Computed values

Pt2GeSi (space group Pmn2_1, orthorhombic) | GGA-PBE | volume: 16.1 Å³/atom
B1 lithium chloride, +4.5% biaxial strain in the (110) plane | GGA-PBEsol | static permittivity: 19.7; vs observed: unstrained LiCl (Fm-3m): static permittivity = 11.95
Cu2SnO3 (space group Cc, monoclinic) | GGA-PBE (remark: doubtful) | lattice constant a: 6.008 Å | β of the conventional cell: 113.6 °
AlCu2InO4 (space group P-3m1), on the lattice of ScCu2InO4 | HSE | calculated band gap: 1.75 eV
Cs6ZnSnS6 (space group Cm, monoclinic), -2.4% biaxial strain in the (100) plane | PBEsol+D3(BJ) | calculated band gap: 1.97 eV
Ba2BiNbO6 (space group Amm2, orthorhombic) | HSE03 | calculated smallest direct gap: 1.275 eV; vs observed: Ba2BiNbO6 (double perovskite, R-3): smallest direct gap = 3.24 eV (film, UV-vis transmission and reflection)
Pb2HfTiO6 (space group P4/mmm, tetragonal), at 15 GPa | GGA-PBEsol | volume: 12.1 Å³/atom
ZrTa7C8 (space group I4/mmm, tetragonal), -1.2% biaxial strain in the (001) plane | GGA-PBEsol | strain normal to the (001) plane: 0.420 %
Zn4SeTe3 (space group Pmm2, orthorhombic) | DFT-LDA | calculated band gap: 1.04 eV
LuScSi2O7 (space group C2), +1.6% biaxial strain in the (010) plane, other dimensions held | GGA-PBEsol | mean distance to the nearest neighbour: 1.738 Å | shortest distance from Si to its first shell of neighbours: 1.642 Å | longest distance from Si to its first shell of neighbours: 1.652 Å
Ge2ZrSiO6 (space group Amm2, orthorhombic) | r²SCAN | energy of formation: -2.32 eV/atom
MgZn3O4 (space group P3m1, trigonal) | WC | hole mass (harmonic mean over directions): 0.684 m_e
Ta3NbO10 (space group Pm, monoclinic), +1.2% biaxial strain in the (001) plane | DFT-LDA | energy relative to the unstrained cell: 0.863 meV/atom | mean in-plane stress, positive in tension: 0.694 GPa
SrCu2B2O6 (space group I4/mcm) | GGA-PBE (remark: not the ground state) | volume: 13.0 Å³/atom; vs observed: volume = 12.25 Å³/atom (diffraction)
CaIrO3-type Ga2O3 (space group Cmcm) | GGA-PBE | calculated band gap: 0.89 eV; vs observed: Ga2O3 (phase not stated): band gap = 4.6 eV (probably optical gap)
CdSnF6 (space group R-3), +4.5% biaxial strain in the (0001) plane | GGA-PBE (remark: without LO-TO splitting) | top optical phonon: 575 cm-1